We ran DFT-HSE06 on chalcopyrite zinc germanium diarsenide (I-42d) (under 2 GPa pressure) and found that its computed E_g is 1.2 eV. Measurements on ZnGeAs2 (I-42d) at ambient pressure find a band gap of 1.15 eV.
When rhombohedral SrBi2ZrO6 (R3) (under 6 GPa pressure) is calculated with DFT-PBEsol, the low-frequency dielectric constant is 30.
We ran DFT-r2SCAN on Sc3InYN5 (R3m) (remark: without LO-TO splitting) and found that its highest optical phonon frequency at Γ is 638 cm-1.
We ran SCAN+rVV10 on LaHgSbO (P4/nmm) (on the lattice of LaHgAsO) and found that its electronic DOS in a window of about ±0.2 eV centered on the Fermi energy is 0.064 states/eV per atom.
We ran DFT-HSE06 on rhombohedral Mo2W5 (R-3m) (at the lattice parameters of Ta2W5) and found that its electronic DOS in a window of about ±0.2 eV centered on the Fermi energy is 0.358 states/eV per atom.
When hexagonal magnesium boronitride (under uniaxial strain of +3% in the [1-100] direction) is calculated with DFT-PBEsol, the lowest zone-center optical phonon frequency (negative if imaginary) is 46.07 cm-1.
We ran DFT-PBEsol on hexagonal Ta4Ti3 (P6/mmm) and found that its volume is 17 Å^3/atom.
We ran DFT-r2SCAN on Ca2Cu2PAs (P-6m2) (-0.8% uniaxial strain along [1-100]) and found that its a is 4.064 Å, its unit-cell edge length c is 7.937 Å, its mass density is 4.559 g/cm³, its average nearest-neighbor distance ⟨d_NN⟩ is 2.579 Å, its shortest P–neighbor distance in the first coordination shell is 2.344 Å and its d_max from P to its first coordination shell is 2.356 Å.